Computed values

Q: What does r²SCAN give for SrMg2AuGe (I4mm)?
A: The calculated band gap Eg is 0.00 eV.

Task: estimate the r²SCAN result for PaCeN2Te (I4mm).
Answer: electron effective mass m* 0.86 mₑ

Task: estimate the r²SCAN result for CaCu2In2 (C2/m).
Answer: C46 1.3 GPa

Task: estimate the r²SCAN+U shifted to the HSE06 gap result for Ni2BaF8 (C2).
Answer: photon energy at which the direct absorption coefficient reaches 1 μm⁻¹ 2.99 eV, calculated absorption onset energy minus bandgap 0.10 eV, photon energy at which the direct absorption coefficient reaches 10 μm⁻¹ 3.02 eV, α at 589 nm (direct transitions only) 0.00 per μm and ideal solar conversion efficiency of a 0.5 micron thick PV cell without phonon-assisted absorption 4.5 %

Task: estimate the r²SCAN+U result for Mo3LiO8 (C2/m).
Answer: enthalpy of formation -2.03 eV/atom

Task: estimate the r²SCAN result for HfAgZn14 (Amm2).
Answer: average QTAIM atomic volume of Hf 14.9 Å³, average QTAIM atomic volume of Ag 18.2 Å³ and average QTAIM atomic volume of Zn 15.0 Å³

Q: What does r²SCAN give for the 99Ru Mössbauer spectrum of LaTa2Ru2 (I4/mmm)?
A: The δ(Ru) relative to metallic Ru is 0.40 mm/s, the signed quadrupole coupling constant (QCC) of Ru is -0.73 mm/s, the EFG Vzz (Ru) is -9.41 ×10²¹ V/m² and the EFG asymmetry (Ru) is 0.00.

Q: What does r²SCAN+rVV10 give for CaAuScTe3 (Cmcm)?
A: The effective electron mass in the a direction is 0.33 mₑ, the me* along c is 3.3 mₑ and the electron effective mass me* along the b direction is 3.4 mₑ.

Q: What does r²SCAN give for Zn8Cu3Sr3 (Immm)?
A: The reflectance at 450 nm is 56 %, the reflectance at 550 nm is 64 %, the reflectance at 633 nm is 65 % and the reflectance at 650 nm is 65 %.

Q: What does r²SCAN+U give for W3InO9 (P6mm)?
A: The ρλ figure of merit along the worst transport axis is 52.0 ×10⁻¹⁶ Ω m² and the current spin polarization is 20 %.

Q: What does r²SCAN give for Zn9Au4Ag2 (P-3m1)?
A: The average QTAIM atomic volume of Ag is 16.8 Å³, the average QTAIM atomic volume of Au is 21.1 Å³ and the average QTAIM atomic volume of Zn is 13.0 Å³.

Task: estimate the r²SCAN+rVV10 shifted to the HSE06 gap result for Bi2SnBa2 (Cmc21).
Answer: RI (long-wavelength limit) 4.01, high-frequency dielectric constant 16.1, refractive index at a wavelength of 589 nm 4.16, zero-frequency electronic birefringence Δn(0) 0.454, Δn at 589 nm 0.425 and photon energy at which the direct absorption coefficient reaches 1 μm⁻¹ 0.61 eV

Task: estimate the r²SCAN+rVV10 shifted to the HSE06 gap result for C22H30MgN4O12 (P-1).
Answer: photon energy at which the direct absorption coefficient reaches 1 μm⁻¹ 4.59 eV, calculated absorption onset energy minus bandgap 0.02 eV, photon energy at which the direct absorption coefficient reaches 10 μm⁻¹ 4.59 eV, α at 589 nm (direct transitions only) 0.00 per μm and ideal solar conversion efficiency of a 0.5 micron thick PV cell without phonon-assisted absorption 0.0 %

Q: What does r²SCAN+rVV10 give for ordered Rb0.2Na0.8I (C2/m)?
A: The E above hull is 20 meV atom⁻¹, the cohesive energy (E_coh) is 2.76 eV/atom, the density ρ is 3.77 g cm⁻³ and the formation energy with SOC is -1.485 eV/atom.

Task: estimate the r²SCAN+U result for CaTi11O20 (P-1).
Answer: C24 4.8 GPa, C25 -0.7 GPa, C26 5.0 GPa, C34 6.2 GPa, C35 -6.3 GPa and C36 4.1 GPa

Task: estimate the r²SCAN+rVV10 result for KYTe2 (R-3m).
Answer: bandgap pressure coefficient αP -78.0 meV/GPa, calculated band-gap deformation potential dE_g/d ln V 2.49 eV, calculated aV (lowest direct gap) 0.48 eV and K 31.9 GPa

Task: estimate the r²SCAN result for tetragonal ScKRb2F6.
Answer: 4p orbital population per Rb atom (occupied states) 6.0, occupied Rb 4p band centre relative to the VBM -6.88 eV, 3p orbital population per K atom (occupied states) 6.0, occupied K 3p band centre relative to the VBM -8.93 eV, 3d orbital population per Sc atom (occupied states) 1.0 and occupied Sc 3d band centre relative to the VBM -1.42 eV

Task: estimate the r²SCAN result for IrRuMgSb (F-43m).
Answer: unscreened free-electron (Drude) plasma energy 2.37 eV, lowest plasmon energy 19.45 eV, fraction of incident sunlight absorbed by an opaque specimen 47 %, luminous transmittance of a 10 nm thick film 24 % and mean imaginary dielectric constant ε₂ due to interband transitions at wavelengths of 800 to 2500 nm 38

Task: estimate the r²SCAN+rVV10 result for (H3O)CF3SO3 (P21/c).
Answer: volume per atom 10.7 A^3/atom
In the lab, (H3O)CF3SO3 (P21/c) shows a volume of 11.89 Å³/atom (diffraction).

Q: What does r²SCAN give for AuHf3C2 (P63/mmc)?
A: The mean net atomic charge of Hf from Bader analysis is 1.90 e, the mean net atomic charge of Au from Bader analysis is -1.37 e and the mean net atomic charge of C from Bader analysis is -2.17 e.

Task: estimate the r²SCAN+rVV10 result for MoV2Se4S2 (P3m1).
Answer: nearest-neighbour Mo–S distance 2.43 Å and nearest-neighbour V–Se distance 2.47 Å

Task: estimate the r²SCAN result for PdSc3S (Cmcm).
Answer: N_3d(EF) of Sc in states/(eV·Sc atom) 0.85, N_4d(EF) of Pd in states/(eV·Pd atom) 0.10 and N_3p(EF) of S in states/(eV·S atom) 0.031

Q: What does r²SCAN+rVV10 give for AlHCl4 (C2/c)?
A: The mh* (11° from a*) is 2.5 mₑ, the effective mass of holes at 11° to the c-axis is 4.4 mₑ and the hole effective mass along b is 29 mₑ.

Q: What does r²SCAN+rVV10 give for BaSnAsO (P63mc)?
A: The enthalpy of formation is -1.48 eV/atom.